[MACE-MPA-0 (machine-learned potential)] intermetallic Ti6CrMn5 (#65): average volume per atom = 13.3 Å³ per atom
[r2SCAN0] Ag2ZnGeS2Se2 (#42): average volume per atom = 23.0 Å³ per atom
[PET-MAD-S 1.6 (machine-learned potential)] Mo2O3 (R-3c): average volume per atom = 10.4 Å³ per atom
[SevenNet-l3i5 (machine-learned potential)] NaLi2WF6 (R-3): average volume per atom = 13.0 Å³ per atom
[r2SCAN+D3(BJ)] SeBr3 (Cm), at 1 GPa: average volume per atom = 29.3 Å³ per atom
[GFN1-xTB (tight binding)] niobium molybdenum selenide NbMoSe4 (#164) (remark: doubtful: it relaxed to a cell whose proportions differ from the given one's by over 8%): average volume per atom = 18.8 Å³ per atom
[r2SCAN] intermetallic Zr2PtNi3In2 (#115): average volume per atom = 16.1 Å³ per atom
[EAM (force field)] intermetallic MoAg (#166): average volume per atom = 17.4 Å³ per atom
[vdW-DF2] cesium zinc phosphide CsZnP (#187), -0.8% strain applied along the [1-100] axis: average volume per atom = 30.5 Å³ per atom
[PBEsol] Ca2PdAu3Cd2 (P3m1): average volume per atom = 21.0 Å³ per atom
[MACE-MPA-0 (machine-learned potential)] Ga2Se2Te (I41md), +0.5% biaxial strain in the (100) plane: average volume per atom = 30.3 Å³ per atom; vs experimental value: unstrained Ga2Se2Te (I41md): volume = 28.26 Å³/atom (diffraction)
[GFN1-xTB (tight binding)] ordered Sn0.375Ge0.375Si0.25 (#160): average volume per atom = 26.8 Å³ per atom